Calculated properties

Measurements on unstrained WMoS4 (alloy, P63/mmc) find a band gap of 1.4 eV (photoluminescence at ambient conditions). Within GW (G0W0 from PBE), hexagonal WMoS4 in No. 187 (applied [1-100]–[0001] shear of +3.6%) is found to have a calculated bandgap energy of 1.24 eV.

dhcp Fe in P63/mmc was studied in PBEsol (remark: doubtful), where its density of states within about 0.2 eV of the Fermi energy equals 1.610 states/eV per atom and its Fermi-surface average of vF equals 2.861 10⁵ m/s.

Within PBE+U, orthorhombic Sr4Fe2In2O9 in No. 69 is found to have a mean atomic volume of 16.4 Å3/atom.

Within rev-vdW-DF2, InBAl2As4 in Pm (-2.4% uniaxial strain along [100]) (remark: doubtful) is found to have an electron band mass of 0.25 mₑ.

As measured, AlN (P63mc) has a band gap of 6.1 eV. AlN was studied in PBEsol+D3, where its calculated min. direct gap equals 4.324 eV.

Within LDA, orthorhombic Hf3SnO8 in No. 38 is found to have a cell length a of 3.515 Å, a cell length b of 7.104 Å, a cell length c of 10.30 Å, a calculated density of 10.10 g/cm^3 and a mean nearest-neighbour distance of 2.032 Å.

Within PBE, trigonal Re2S3Se in No. 156 is found to have a density of states within about 0.2 eV of the Fermi energy of 0.771 states/eV per atom.

When GaAs (F-43m) is measured, the Young's modulus is 123 GPa. When GaAs (phase not stated) is measured, the shear modulus is 46.6 GPa (isotropic average). Within PBEsol+D3(BJ), wurtzite GaAs in P63mc is found to have a G_Hill of 41.82 GPa, a Hill Young's modulus EH of 106.1 GPa, an elastic stiffness coefficient c11 of 138.3 GPa, an elastic stiffness coefficient c12 of 52.77 GPa and an elastic stiffness coefficient c13 of 35.99 GPa.

orthorhombic Sr2AlMnO5F in No. 47 was studied in HSEsol (remark: not the ground state), where its magnetization M equals 0.30 Bohr magnetons per atom.

rhombohedral CdHgSTe in No. 160 was studied in LDA, where its mean atomic volume equals 28.7 Å3/atom.

Experiment gives unstrained Se (P3221) a smallest direct gap of 1.95 eV (at an unstated temperature). trigonal Se in No. 154 (+1.6% (10-10) biaxial strain) was studied in PBE+D3(BJ), where its calculated min. direct gap equals 0.326 eV.

Within LDA, hexagonal close-packed Li is found to have a density of states within about 0.2 eV of the Fermi energy of 0.498 states/eV per atom and a Fermi-surface average of vF of 7.709 10⁵ m/s.

Within PBE+U, rhombohedral GdCo3Ga9 in No. 155 is found to have a cell length a of 7.253 Å and a cell length c of 27.92 Å.

tetragonal Pb2TiMnO6 in No. 123 was studied in RPBE, where its magnetization M equals 0.30 Bohr magnetons per atom.

LuScSi2O7 in C2/c (C2 order with 33% unlike pairs) was studied in mBJ, where its direction-averaged hole mass mh (harmonic mean) equals 2.696 mₑ.

Within r2SCAN, orthorhombic ZrNbW2N4 in No. 25 is found to have a mean atomic volume of 10.7 Å3/atom.